tetragonal AgGa3As2Se2 (space group No. 115), substitutional indium impurity at the gallium site (In_Ga) (next to 2 As and 2 Se), 1 in 12 / HSE06 / calculated widest gap near the Fermi level 0.927 eV / calculated gap between filled and empty levels 0.927 eV
Mg3Cd3S2Se4 (space group P3m1), Al substituting for Cd (next to 3 S and 1 Se), 1 in 12 / HSE06 / calculated widest gap near the Fermi level 1.485 eV / calculated gap between filled and empty levels 0.000 eV
CaZrGeO5 (space group P-1) / GW (G0W0 from HSE06) / calculated widest gap near the Fermi level 6.634 eV / calculated gap between filled and empty levels 6.634 eV
hexagonal Y3CuGeS7 (space group No. 173), substitutional arsenic impurity at the sulfur site (As_S) (site 3 of 3), 1 in 14 / HSE06 / calculated widest gap near the Fermi level 1.349 eV / calculated gap between filled and empty levels 0.721 eV / net spin moment of the cell 1 μB / largest spin moment on one atom 0.286 μB [measured: undoped Y3CuGeS7 (hexagonal, P63): band gap 2.12 eV (approximate value)]
tetragonal NaAcPb2S4 (space group No. 139) / r²SCAN+rVV10 / calculated widest gap near the Fermi level 1.119 eV / calculated gap between filled and empty levels 1.119 eV
triclinic ordered Cd0.25Zn0.75Te (space group No. 1), neutral antisite zinc on the cadmium sublattice (Zn_Cd), 32-atom cell / r²SCAN50 / calculated widest gap near the Fermi level 4.508 eV / calculated gap between filled and empty levels 4.508 eV
tetragonal germanium diselenide (space group No. 122), neutral selenium vacancy (V_Se), 30-atom cell / evGW0@PBEsol / calculated widest gap near the Fermi level 2.237 eV / calculated gap between filled and empty levels 2.237 eV [measured: undoped GeSe2 (P21/c): band gap 2.74 eV (at an unstated temperature)]
tetragonal scheelite BiVO4 (space group I41/a), Cd substituting for V, 1 in 4 / HSE06 (remark: doubtful: a hybrid seldom loses a moment, so this one has probably kept a false state from its start) / calculated widest gap near the Fermi level 1.366 eV / calculated gap between filled and empty levels 0.000 eV / net spin moment of the cell 0.000 μB / largest spin moment on one atom 0.000 μB
tetragonal Pb7SeTe6 (space group No. 139), neutral lead vacancy (V_Pb) (site 3 of 4), 28-atom cell / HSE06 / calculated widest gap near the Fermi level 0.796 eV / calculated gap between filled and empty levels 0.796 eV
monoclinic ScGaAl6N8 (space group No. 6) / HISS / calculated widest gap near the Fermi level 5.787 eV / calculated gap between filled and empty levels 5.787 eV
rhombohedral CdZn6S7 (space group No. 160) / B1WC / calculated widest gap near the Fermi level 2.649 eV / calculated gap between filled and empty levels 2.649 eV
orthorhombic MgZn3SeTe3 (space group No. 25), neutral magnesium self-interstitial (Mg_i), 32-atom cell / HSE06 / calculated widest gap near the Fermi level 1.293 eV / calculated gap between filled and empty levels 1.293 eV